Simulation summary

At the HSE06 level, BaPbGa<sub>4</sub>O<sub>8</sub> in #44 shows a computed energy band gap of 4.77 eV.
According to r2SCAN, Pd3Ga7 in Im-3m has a computed energy band gap of 0.00 eV.
According to HSE06, Li<sub>6</sub>MgBr<sub>6</sub>Cl<sub>2</sub> in #225 has a computed energy band gap of 6.21 eV.
At the DD-r²SCANH with spin-orbit coupling level, Pb<sub>3</sub>IBrF<sub>4</sub> in #107 shows a computed energy band gap of 3.60 eV.
At the r2SCAN level, BaCd<sub>2</sub>GeSi in #107 shows a computed energy band gap of 0.00 eV.
At the HSE06 level, Li<sub>4</sub>Zn<sub>3</sub>BeN<sub>4</sub> in #215 shows a computed energy band gap of 2.84 eV.
At the HSE06 level, LiAsO3 in R3c shows a computed energy band gap of 3.53 eV.
According to r2SCAN, LaYAu in Pnma has a computed energy band gap of 0.00 eV.
At the HSE06 level, AuReO<sub>4</sub> in #152 shows a computed energy band gap of 3.61 eV.
According to HSE06, Rb<sub>2</sub>GeS<sub>3</sub> in #12 has a computed energy band gap of 3.30 eV.
At the HSE06 level, Cs<sub>3</sub>Bi<sub>2</sub>Br<sub>9</sub> perovskite shows a computed energy band gap of 3.13 eV. When it is measured, the optical gap is 2.5 eV (trigonal layered perovskite derivative, powder, UV-vis diffuse reflectance).
At the DD-r²SCANH with spin-orbit coupling level, Sr<sub>2</sub>PbSe<sub>3</sub> in #139 shows a computed energy band gap of 1.57 eV.
According to r²SCAN+rVV10, CuMgBO<sub>3</sub> in #11 has a computed energy band gap of 1.67 eV.
According to r2SCAN, Ti<sub>2</sub>SnO<sub>5</sub> in #14 has a computed energy band gap of 2.18 eV.
According to HSE06, AgBiS<sub>2</sub> in #15 has a computed energy band gap of 1.43 eV. Experiment gives AgBiS2 (cubic distorted rocksalt, Fm-3m) an optical gap of 0.9 eV (bulk).
At the HSE06 level, Cd(N<sub>3</sub>)<sub>2</sub> in #166 shows a computed energy band gap of 4.23 eV.
According to DD-r²SCANH with spin-orbit coupling, BaZnO<sub>2</sub> in #152 has a computed energy band gap of 5.00 eV.
At the HSE06 level, hexagonal LiIO<sub>3</sub> shows a computed energy band gap of 5.25 eV. In the lab, LiIO3 (P63) shows a band gap of 4.37 eV (298 K).
According to HSE06, Rb2KPOS3 in Cm has a computed energy band gap of 3.93 eV.
According to HSE06, CsInSi<sub>2</sub>S<sub>6</sub> in #140 has a computed energy band gap of 2.91 eV.
According to HSE06, YHfTaO<sub>6</sub> in #14 has a computed energy band gap of 6.07 eV.
At the r2SCAN level, LiSCN in #31 shows a computed energy band gap of 3.53 eV.
At the an optimally tuned hybrid with spin-orbit coupling level, Li<sub>2</sub>PbGeS<sub>4</sub> in #121 shows a computed energy band gap of 2.46 eV. In experiments on it, the band gap is 2.41 eV.
According to HSE06, KNaZn<sub>2</sub>As<sub>2</sub> in #164 has a computed energy band gap of 1.21 eV.
According to r2SCAN, SrYS2 in P63/mmc has a computed energy band gap of 0.00 eV.
According to r²SCAN+rVV10, RbCu<sub>3</sub>Cl<sub>4</sub> in #23 has a computed energy band gap of 2.11 eV.
At the r2SCAN level, Ba3Cd in P4/mmm shows a computed energy band gap of 0.00 eV.
At the HSE06 level, CsNaSe in P4/nmm shows a computed energy band gap of 3.11 eV.
According to r2SCAN, NaRa(CO<sub>3</sub>)F in #174 has a computed energy band gap of 3.93 eV.
At the r2SCAN level, RbVTeO<sub>6</sub> in #5 shows a computed energy band gap of 1.48 eV.
According to r2SCAN, MgTiN2 in Cm has a computed energy band gap of 0.70 eV.
According to r²SCAN+rVV10, Lu<sub>2</sub>CdTe<sub>4</sub> in #227 has a computed energy band gap of 0.34 eV.